First-principles data

HfZrSnTe6 (space group P3m1), biaxially strained by +1.6% in the (11-20) plane
functional: vdW-DF3-opt1
DOS near E_F (about ±0.2 eV): 0.298 states/eV per atom

LiC12, nanosheet
functional: PBEsol
formation energy: -0.04 eV/atom

ordered Ba0.5Sr0.5LiSb (space group P-3m1)
functional: PBEsol
hole effective mass m_h* harmonically averaged over directions: 0.167 m₀

IrCr2AsO8 (space group Cmmm)
functional: PBEsol
DOS near E_F (about ±0.4 eV): 0.272 states/eV per atom
spin polarization near the Fermi level: 77.55 %
maximum local spin moment: 2.277 μB

Rb2GeCl4 (space group C2/m)
functional: PET-OMat-S (machine-learned potential)
cell volume per atom: 31.0 Å³ per atom

LiCd2GaS4 (space group I-4), fixed LiCd2GaSe4 cell
functional: HSE06
computed lowest direct band-gap energy E_dir: 2.512 eV

LaIrBiO6 (space group P-31c)
functional: PBEsol
formation energy: -1.70 eV/atom

NiAs-type NbS, [11-20] axis strained uniaxially by -1.5%
functional: HSE06
cell volume per atom: 15.2 Å³ per atom
lab value: unstrained NbS (P63/mmc): volume 15.42 Å³/atom (diffraction)

Mn6PtAl (space group Pm-3)
functional: r²SCAN
formation energy: -0.12 eV/atom

ordered In0.5Ga0.5S0.5Te0.5 (space group P3m1)
functional: HSE06+D3(BJ)
remark: doubtful: it includes the strain energy of another functional's geometry
formation energy: -0.48 eV/atom

C4H8Cl2N8Zn (space group P2_1/c), under 6 GPa pressure
functional: r²SCAN+D3(BJ)
electron band mass: 1.94 m₀

Cd3Be2STe4 (space group Cm), +3% shear strain between [010] and [100]
functional: HSE06
mean nearest-neighbor separation: 2.476 Å
shortest Cd–neighbor distance in the first coordination shell: 2.563 Å
maximum first-shell bond length around cadmium: 2.864 Å

ordered Cd0.25Hg0.25Zn0.5Te (space group Cm), biaxially strained by -1% in the (001) plane
functional: r²SCAN
cell volume per atom: 31.6 Å³ per atom

PbSi7C3Ge5 (space group R3m)
functional: BLYP
DOS near E_F (about ±0.4 eV): 0.087 states/eV per atom

MgCuZn2Se4 (space group I-42m)
functional: PBEsol
cell volume per atom: 22.7 Å³ per atom

RuPd3Ir2Si3 (space group Amm2), fixed RuPd3Ni2Si3 cell
functional: PBEsol
B_0: 340 GPa

Pb5Si4C3 (space group Pm)
functional: r²SCAN
DOS near E_F (about ±0.4 eV): 0.250 states/eV per atom

MnCo3Al2 (space group P-3m1), [0001] axis strained uniaxially by +1.5%
functional: PBEsol
cell volume per atom: 11.3 Å³ per atom

TaO2 (space group P-3m1)
functional: SCAN+rVV10
formation energy: -2.47 eV/atom

ordered RuMoSi1.5Ge0.5 (space group P4mm)
functional: r²SCAN
cell volume per atom: 13.4 Å³ per atom

YTa4Mn5 (space group P4/mmm), fixed YHf4Mn5 cell
functional: PBEsol
magnetic moment per atom: 0.14 Bohr magnetons per atom

TaSi3C4 (space group Amm2), under 12 GPa pressure
functional: HSE06
computed E_g: 0.00 eV

Sr3V2O8 (space group R-3m), -1% biaxial strain in the (10-10) plane
functional: r²SCAN
cell volume per atom: 14.0 Å³ per atom
lab value: unstrained Sr3V2O8 (R-3m): volume 14.10 Å³/atom (diffraction)

cubic ScN, biaxially strained by +1% in the (001) plane
functional: MACE-MPA-0 (machine-learned potential)
remark: without LO-TO splitting
maximum zone-center phonon frequency (no LO-TO splitting): 300 1/cm
lab value: ScN (Fm-3m): highest zone-centre phonon 340.7 cm⁻¹ (film, spectroscopic ellipsometry)

ordered In0.75Ga0.25Se0.75S0.25 (space group Cm), (100) in-plane biaxial strain of +2%, no out-of-plane cell relaxation
functional: HSE06+D3
computed lowest direct band-gap energy E_dir: 1.130 eV
strain energy: 6.435 meV atom⁻¹
average in-plane stress (σ_xx + σ_yy)/2 (tensile > 0): 1.859 GPa

Mn5Ni (space group P-62m)
functional: PET-OMat-S (machine-learned potential)
c44: 80.88 GPa
Hill-averaged Poisson ratio: 0.250
isotropic aggregate V_P: 5.832 km s⁻¹
transverse acoustic velocity v_T in polycrystalline form: 3.365 km s⁻¹
Debye temperature (elastic): 504.7 K

CO2 (space group P4_2/mnm), under 6 GPa pressure
functional: rVV10
computed E_g: 6.22 eV

HfWSe4 (space group P2/m)
functional: r²SCAN+rVV10
length of lattice vector a: 6.128 Å
b: 3.528 Å
lattice parameter c: 6.229 Å
density: 8.362 g/cm3
mean nearest-neighbor separation: 2.580 Å
lattice angle β of the conventional cell: 90.14 degrees

LaCuCdAs2 (space group P3m1)
functional: HSE06
computed E_g: 0.62 eV

Pd6InGe (space group Fmmm)
functional: r²SCAN
cell volume per atom: 15.5 Å³ per atom

CsCl-type TiRu
functional: r²SCAN
reflectivity R(λ = 589 nm): 59.51 %
k (589 nm): 3.380
n(193 nm): 0.844

HgSnGePAs (space group Pm)
functional: SOGGA
DOS near E_F (about ±0.2 eV): 0.119 states/eV per atom